DFT results

| Crystal | Symmetry | System | Functional | Remark | Result | expt. |
|---|---|---|---|---|---|---|
| niobium tin telluride NbSnTe4 | P3m1 | +0.75% (0001) biaxial strain | rVV10 | - | length of lattice vector a 3.989 Å; c 13.70 Å; density ρ 6.353 g/cm3; average nearest-neighbour interatomic distance 2.932 Å; minimum first-shell coordination distance d_min of Te 2.885 Å; longest Te–neighbour distance in the first coordination sphere 2.982 Å | - |
| ruthenium cobalt nickel silicide RuCo2NiSi8 | Cmmm | pressure: 7.5 GPa | GGA-PBEsol | - | length of lattice vector a 7.505 Å; length of lattice vector b 10.85 Å; c 3.739 Å; density ρ 5.482 g/cm3; average nearest-neighbour interatomic distance 2.284 Å; minimum first-shell coordination distance d_min of Si 2.252 Å | - |
| Si2CGe | Pm | -1.5% biaxial strain in the (001) plane | GGA-PBEsol | - | length of lattice vector a 6.118 Å; length of lattice vector b 3.352 Å; c 8.508 Å; density ρ 4.021 g/cm3; average nearest-neighbour interatomic distance 2.016 Å; minimum first-shell coordination distance d_min of C 1.884 Å | - |
| cadmium metastannate (CdSnO3) | R32 | +1% (11-20) biaxial strain | GGA-PBE | - | length of lattice vector a 5.681 Å; c 14.78 Å; density ρ 6.804 g/cm3; average nearest-neighbour interatomic distance 2.140 Å; minimum first-shell coordination distance d_min of Cd 2.225 Å; longest Cd–neighbour distance in the first coordination sphere 2.554 Å | unstrained CdSnO3 (perovskite type, Pnma): density 7.615 g/cm³ (X-ray cell volume) |
| Al1 In1 N6 Sc2 Y2 | P2/m | -1.5% (001) biaxial strain | r²SCAN | - | length of lattice vector a 5.591 Å; length of lattice vector b 3.246 Å; c 7.968 Å; density ρ 5.667 g/cm3; average nearest-neighbour interatomic distance 2.252 Å; minimum first-shell coordination distance d_min of N 2.167 Å | - |
| yttrium scandium aluminum oxide Y2ScAlO6 | P-6m2 | pressure: 3 GPa | GGA-PBEsol | - | length of lattice vector a 3.491 Å; c 11.66 Å; density ρ 4.665 g/cm3; average nearest-neighbour interatomic distance 1.998 Å; minimum first-shell coordination distance d_min of Y 2.243 Å; longest Y–neighbour distance in the first coordination sphere 2.257 Å | - |
| sodium thiophosphate (Na3PS4) | I-43m | +1.5% [111] uniaxial strain | GGA-PBEsol | - | length of lattice vector a 6.921 Å; density ρ 2.287 g/cm3; average nearest-neighbour interatomic distance 2.342 Å; minimum first-shell coordination distance d_min of S 2.061 Å; longest S–neighbour distance in the first coordination sphere 2.068 Å; avg. transverse strain ε_T -0.682 % | unstrained Na3PS4 (I-43m): a = 6.978 Å (powder); unstrained Na3PS4 (cubic, I-43m): density 2.2 g/cm³ (approximate value) |
| ordered Hf0.5Ti0.5O2 | P-4m2 | - | GGA-PBE | - | length of lattice vector a 3.510 Å; c 5.232 Å; density ρ 7.478 g/cm3; average nearest-neighbour interatomic distance 1.994 Å | Hf0.5Ti0.5O2 (Pbcn): density 7.21 g/cm³ |
| aluminum gallium phosphide AlGa5P6 | Cm | - | GGA-PBE | - | length of lattice vector a 6.742 Å; length of lattice vector b 11.68 Å; c 6.742 Å; density ρ 3.726 g/cm3; average nearest-neighbour interatomic distance 2.382 Å; β angle of the conventional unit cell 109.5 ° | - |
| niobium nitride (NbN) | P63mc | - | GGA-PBE | - | length of lattice vector a 3.187 Å; c 6.009 Å; density ρ 6.718 g/cm3; average nearest-neighbour interatomic distance 1.982 Å | NbN (fcc, Fm-3m): density 8.47 g/cm³ |
| NbMoCN | P3m1 | +1.5% uniaxial strain along [0001] | r²SCAN | - | length of lattice vector a 2.946 Å; c 5.620 Å; density ρ 8.446 g/cm3; average nearest-neighbour interatomic distance 2.180 Å; minimum first-shell coordination distance d_min of C 2.154 Å; longest C–neighbour distance in the first coordination sphere 2.232 Å | - |
| TaMo5N6 | C2/m | +2% biaxial strain in the (001) plane | LDA | - | length of lattice vector a 14.97 Å; length of lattice vector b 2.886 Å; c 5.575 Å; density ρ 10.27 g/cm3; average nearest-neighbour interatomic distance 2.158 Å; minimum first-shell coordination distance d_min of N 2.148 Å | - |
| MnAu2 | I4/mmm | +2.4% biaxial strain in the (001) plane | GGA-PBEsol | - | length of lattice vector a 3.419 Å; c 8.424 Å; density ρ 15.14 g/cm3; average nearest-neighbour interatomic distance 2.755 Å; minimum first-shell coordination distance d_min of Au 2.743 Å; longest Au–neighbour distance in the first coordination sphere 2.840 Å | unstrained MnAu2 (body-centred tetragonal, I4/mmm): density 15.33 g/cm³ (powder, Debye-Scherrer X-ray diffraction); unstrained MnAu2 (MoSi2 type, I4/mmm): a = 3.37, c = 8.78 Å |
| rhombohedral antimony | - | -1% (0001) biaxial strain | GGA-PBE | - | length of lattice vector a 4.335 Å; c 11.62 Å; density ρ 6.415 g/cm3; average nearest-neighbour interatomic distance 2.942 Å; minimum first-shell coordination distance d_min of Sb 2.942 Å; longest Sb–neighbour distance in the first coordination sphere 2.942 Å | unstrained Sb (R-3m): a = 4.308, c = 11.274 Å (301 K, X-ray diffraction); unstrained Sb (hexagonal, R-3m): density 6.69 g/cm³ (293 K) |
| Co-Ag-Ni compound CoAgNi | P3m1 | -1.5% [0001] uniaxial strain | GGA-PBEsol | doubtful | length of lattice vector a 2.635 Å; c 6.281 Å; density ρ 9.918 g/cm3; average nearest-neighbour interatomic distance 2.461 Å; minimum first-shell coordination distance d_min of Ag 2.635 Å; longest Ag–neighbour distance in the first coordination sphere 2.710 Å | - |
| B2 N1 P1 | Cmm2 | pressure: 3 GPa | PBE+D3(BJ) | - | length of lattice vector a 2.812 Å; length of lattice vector b 6.581 Å; c 5.007 Å; density ρ 2.387 g/cm3; average nearest-neighbour interatomic distance 1.553 Å; minimum first-shell coordination distance d_min of P 1.768 Å | - |